When Mg3GaAlTe4 in #119 is calculated with r2SCAN+rVV10, the magnetic moment is 0.00 μB per atom. When the (101) surface of rutile NbO2 in P42/mnm is calculated with r2SCAN+rVV10, the surface energy is 1.27 J/m². We ran r2SCAN+rVV10 on TlTe in #160 and found that its formation energy is -0.12 eV per atom. Experiment gives TlTe (I4/mcm) a formation enthalpy of -45 kJ/mol (at 298 K, by electromotive force measurements). When TiMo2 in P-3m1 is calculated with r2SCAN+rVV10, the density is 8.51 g/cm³, the energy above competing phases is 29 meV/atom, the cohesive energy is 5.76 eV/atom and the states at Fermi level is 1.04 per eV per atom. We ran LDA on AcSn3 in Pm-3m and found that its density is 8.74 g/cm³, its energy above competing phases is -24 meV/atom and its states at Fermi level is 0.68 per eV per atom. We ran r2SCAN on AcAu5 in #191 and found that its volume is 21.8 Å³ per atom. When V2Mo2O11 in #12 is calculated with r2SCAN+U, the volume is 13.5 Å³ per atom. When B1 AgCl is calculated with r2SCAN, the density is 5.58 g/cm³, the energy above competing phases is -51 meV/atom and the cohesive energy is 2.73 eV/atom. Experiment gives it a density of 5.56 g/cm³ (single crystal, 293 K) and a cohesive energy of 533.3 kJ/mol (enthalpy of atomisation at 298.15 K).